Simulation summary

| Crystal | Space group | Case | Functional | Average volume per atom [A^3/atom] | measured |
|---|---|---|---|---|---|
| rock-salt ZrC | - | +2.4% isotropic strain within the (110) plane | r²SCAN | 13.6 | unstrained ZrC (Fm-3m): volume 12.98 Å³/atom (298 K, diffraction) |
| Cr3 Li4 Ni3 O12 | F222 | - | PBE+U | 9.5 | - |
| Bi1 O4 Se2 Y3 | Amm2 | -1% isotropic strain within the (010) plane | DFT-LDA | 16.7 | - |
| C3 Si5 | Cm | external pressure of 8 GPa | DFT-LDA | 11.1 | - |
| As3 In4 Sb1 | Fmm2 | - | PET-OMat-S (machine-learned potential) | 31.3 | - |
| CdHg3Br8 | P-42m | +2% biaxial strain in the (001) plane | PET-OMAD-S+D3(BJ) (machine-learned potential) | 30.4 | - |
| S1 Te1 Ti1 | P-6m2 | - | optB86b-vdW | 22.4 | - |
| Cu3 Pt1 | Pmmm | - | WC | 12.5 | - |
| B4 Si1 | R-3m | - | r2SCAN+SOC | 9.3 | - |
| Au1 Mg2 Ni1 | P4/mmm | +0.5% isotropic strain within the (110) plane | GGA-PBE | 16.2 | - |
| Cu3 O4 V1 | I-42m | - | PET-OMat-S (machine-learned potential) | 12.0 | - |
| Ge1 O4 Si1 | Cmmm | +1% isotropic strain within the (100) plane | PET-MAD-S 1.6+D3(BJ) (machine-learned potential) | 8.6 | - |